Computed values

With Boltzmann equation in r2SCAN+U, we obtain for Mg30MnVO32 (#123) (remark: without scattering by spins) a ratio of the best direction's lattice thermal conductivity to the worst's at 300 K by the Boltzmann equation in r2SCAN+U of 1.00, a lattice thermal conductivity in its worst direction at 300 K by the Boltzmann equation in r2SCAN+U of 32.18 W/(m K) and a mean lattice thermal conductivity in r2SCAN+U at 300 K of 32.2 W/(m K).
Calculations on Gd2W4O15 (P21/c) with Boltzmann equation in r2SCAN+U (remark: without scattering by spins) yield a ratio of the best direction's lattice thermal conductivity to the worst's at 300 K by the Boltzmann equation in r2SCAN+U of 1.53, a lattice thermal conductivity in its worst direction at 300 K by the Boltzmann equation in r2SCAN+U of 0.78 W/(m K) and a mean lattice thermal conductivity at 300 K by the Boltzmann equation in r2SCAN+U of 1.01 W/(m K).
Calculations on Cu11V6O26 (P-1) with Boltzmann equation in r2SCAN+U (remark: without scattering by spins) yield a ratio of the best direction's lattice thermal conductivity to the worst's at 300 K by the Boltzmann equation in r2SCAN+U of 1.76, a lattice thermal conductivity in r2SCAN+U at 300 K in the worst direction of 1.54 W/(m K) and a mean lattice thermal conductivity at 300 K by the Boltzmann equation in r2SCAN+U of 2.07 W/(m K).
With Boltzmann equation in r2SCAN+U, we obtain for Mg30MnCrO32 (P4/mmm) (remark: without scattering by spins) a ratio of the best direction's lattice thermal conductivity to the worst's at 300 K by the Boltzmann equation in r2SCAN+U of 1.12, a lattice thermal conductivity in r2SCAN+U at 300 K in the worst direction of 21.7 W/(m K) and a mean lattice thermal conductivity at 300 K by the Boltzmann equation in r2SCAN+U of 23.41 W/(m K).
Calculations on Sr3ScCrO6 (#167) with Boltzmann equation in r2SCAN+U (remark: without scattering by spins) yield a ratio of the best direction's lattice thermal conductivity to the worst's at 300 K by the Boltzmann equation in r2SCAN+U of 2.34, a lattice thermal conductivity in its worst direction at 300 K by the Boltzmann equation in r2SCAN+U of 5.52 W/(m K) and a mean lattice thermal conductivity in r2SCAN+U at 300 K of 7.98 W/(m K).
With Boltzmann equation in r2SCAN+U, we obtain for Cu2NiO3 (Pmmn) (remark: without scattering by spins) a ratio of the best direction's lattice thermal conductivity to the worst's at 300 K by the Boltzmann equation in r2SCAN+U of 1.64, a lattice thermal conductivity in its worst direction at 300 K by the Boltzmann equation in r2SCAN+U of 14.59 W/(m K) and a mean lattice thermal conductivity in r2SCAN+U at 300 K of 19.4 W/(m K).
With Boltzmann equation in r2SCAN+U, we obtain for La4MgMo2O12 (#2) (remark: without scattering by spins) a ratio of the best direction's lattice thermal conductivity to the worst's at 300 K by the Boltzmann equation in r2SCAN+U of 1.39, a lattice thermal conductivity in its worst direction at 300 K by the Boltzmann equation in r2SCAN+U of 1.91 W/(m K) and a mean lattice thermal conductivity in r2SCAN+U at 300 K of 2.40 W/(m K).
Calculations on Dy3CrO6 (R-3) with Boltzmann equation in r2SCAN+U (remark: without scattering by spins) yield a ratio of the best direction's lattice thermal conductivity to the worst's at 300 K by the Boltzmann equation in r2SCAN+U of 1.24, a lattice thermal conductivity in its worst direction at 300 K by the Boltzmann equation in r2SCAN+U of 10.71 W/(m K), a mean lattice thermal conductivity at 300 K by the Boltzmann equation in r2SCAN+U of 12.45 W/(m K) and a mean lattice thermal conductivity in r2SCAN+U at 300 K in grains of 50 nm of 4.1 W/(m K).
With Boltzmann equation in r2SCAN+U, we obtain for NiTeO4 (#14) (remark: without scattering by spins) a ratio of the best direction's lattice thermal conductivity to the worst's at 300 K by the Boltzmann equation in r2SCAN+U of 1.63, a lattice thermal conductivity in its worst direction at 300 K by the Boltzmann equation in r2SCAN+U of 15.82 W/(m K) and a mean lattice thermal conductivity in r2SCAN+U at 300 K of 19.51 W/(m K).
With Boltzmann equation in r2SCAN+U, we obtain for MgMn3Cr8O16 (#115) (remark: without scattering by spins) a ratio of the best direction's lattice thermal conductivity to the worst's at 300 K by the Boltzmann equation in r2SCAN+U of 1.02, a lattice thermal conductivity in its worst direction at 300 K by the Boltzmann equation in r2SCAN+U of 31.37 W/(m K) and a mean lattice thermal conductivity in r2SCAN+U at 300 K of 31.8 W/(m K).
Calculations on Ni2GeO4 (#227) with Boltzmann equation in r2SCAN+U (remark: without scattering by spins) yield a ratio of the best direction's lattice thermal conductivity to the worst's at 300 K by the Boltzmann equation in r2SCAN+U of 1.00, a lattice thermal conductivity in its worst direction at 300 K by the Boltzmann equation in r2SCAN+U of 37.18 W/(m K) and a mean lattice thermal conductivity in r2SCAN+U at 300 K of 37.18 W/(m K).
With Boltzmann equation in r2SCAN+U, we obtain for Li2NiF4 (Imma) (remark: without scattering by spins) a ratio of the best direction's lattice thermal conductivity to the worst's at 300 K by the Boltzmann equation in r2SCAN+U of 1.90, a lattice thermal conductivity in its worst direction at 300 K by the Boltzmann equation in r2SCAN+U of 5.13 W/(m K) and a mean lattice thermal conductivity in r2SCAN+U at 300 K of 6.85 W/(m K).
With Boltzmann equation in r2SCAN+U, we obtain for bunsenite (NiO) (remark: without scattering by spins) a ratio of the best direction's lattice thermal conductivity to the worst's at 300 K by the Boltzmann equation in r2SCAN+U of 1.00, a lattice thermal conductivity in its worst direction at 300 K by the Boltzmann equation in r2SCAN+U of 42.23 W/(m K), a mean lattice thermal conductivity at 300 K by the Boltzmann equation in r2SCAN+U of 42.23 W/(m K) and a mean lattice thermal conductivity in r2SCAN+U at 300 K in grains of 20 nm of 11.1 W/(m K). Experiment gives NiO (Fm-3m) a thermal conductivity of 30 W/(m K) (300 K).
Calculations on La3Mo2O10 (#1) with Boltzmann equation in r2SCAN+U (remark: without scattering by spins) yield a ratio of the best direction's lattice thermal conductivity to the worst's at 300 K by the Boltzmann equation in r2SCAN+U of 1.30, a lattice thermal conductivity in its worst direction at 300 K by the Boltzmann equation in r2SCAN+U of 2.04 W/(m K) and a mean lattice thermal conductivity in r2SCAN+U at 300 K of 2.28 W/(m K).
Calculations on GdMnGe2O7 (#67) with Boltzmann equation in r2SCAN+U (remark: without scattering by spins) yield a ratio of the best direction's lattice thermal conductivity to the worst's at 300 K by the Boltzmann equation in r2SCAN+U of 1.37, a lattice thermal conductivity in its worst direction at 300 K by the Boltzmann equation in r2SCAN+U of 6.34 W/(m K) and a mean lattice thermal conductivity in r2SCAN+U at 300 K of 7.14 W/(m K).
Calculations on Ni3(AsO4)2 (Cmce) with Boltzmann equation in r2SCAN+U (remark: without scattering by spins) yield a ratio of the best direction's lattice thermal conductivity to the worst's at 300 K by the Boltzmann equation in r2SCAN+U of 1.28, a lattice thermal conductivity in its worst direction at 300 K by the Boltzmann equation in r2SCAN+U of 12.98 W/(m K), a mean lattice thermal conductivity at 300 K by the Boltzmann equation in r2SCAN+U of 14.82 W/(m K) and a mean lattice thermal conductivity in r2SCAN+U at 300 K in grains of 20 nm of 4.31 W/(m K).